{"compound": "Bi₄N₃F₃", "space_group": "C2/m", "method": "DFT-PBEsol", "remark": "doubtful", "DOS near EF (about ±0.2 eV) [states/eV per atom]": 0.028}
{"compound": "ReZn", "space_group": "Pm3̄m", "system": "on the lattice of MnZn", "method": "DFT-PBEsol", "mean NN distance [Å]": 2.547, "average nearest-neighbor distance at the 8-coordinate Re site [Å]": 2.547}
{"compound": "ScIn₃O₆", "space_group": "P3̄m1", "method": "DFT-PBEsol", "remark": "doubtful", "orientationally averaged effective hole mass (harmonic average) [m0]": 2.453}
{"compound": "HfZr₃O₈", "space_group": "Amm2", "method": "MACE-MPA-0 (machine-learned potential)", "V/N [Å³/atom]": 11.7}
{"compound": "V₆Pd₁₆Ge₇", "space_group": "I4̄2m", "method": "DFT-PBE", "largest on-site spin moment [μB]": 1.540}
{"compound": "In₃AlP₃Sb", "space_group": "Amm2", "method": "PET-MAD-S 1.6 (machine-learned potential)", "remark": "without LO-TO splitting", "highest Γ-point phonon frequency [cm^-1]": 402}
{"compound": "palladium monosilicide", "space_group": "Pmmn", "method": "DFT-PBE", "density [g/cm^3]": 7.723, "mean NN distance [Å]": 2.514, "lattice parameter a [Å]": 2.947, "unit-cell edge length b [Å]": 4.587, "c lattice constant [Å]": 4.278, "average nearest-neighbor distance at the 7-coordinate Pd site [Å]": 2.626, "measured": "PdSi (Pnma): density 7.69 g/cm³"}
{"compound": "Sr2HfRuO6", "space_group": "I4/m", "system": "+2% biaxial strain in the (100) plane", "method": "DFT-PBE", "calculated band gap [eV]": 0.00}
{"compound": "wurtzite cadmium(II) sulfide", "system": "+1.2% biaxial strain in the (0001) plane", "method": "DFT-PBEsol", "remark": "without LO-TO splitting", "highest Γ-point phonon frequency [cm^-1]": 291, "measured": "CdS (F-43m): highest zone-centre phonon 246 cm⁻¹ (film, 4.1 nm, 100 K, in situ resonant Raman)"}
{"compound": "KFeZr₂F₁₁", "space_group": "C2/m", "method": "PBE+U", "V/N [Å³/atom]": 16.1}
{"compound": "Na₃AgO", "space_group": "Pm3̄m", "system": "-1.6% biaxial strain in the (001) plane", "method": "DFT-PBEsol", "remark": "without LO-TO splitting", "highest Γ-point phonon frequency [cm^-1]": 381}
{"compound": "Ni4GeSi3", "space_group": "Pm", "system": "+1.5% uniaxial strain along [100]", "method": "GFN1-xTB (tight binding)", "remark": "doubtful: it relaxed to a cell whose proportions differ from the given one's by over 8%", "energy difference ΔE with respect to the unstrained lattice [meV per atom]": 0.726, "applied uniaxial stress (σ > 0 for tension) [GPa]": 1.081}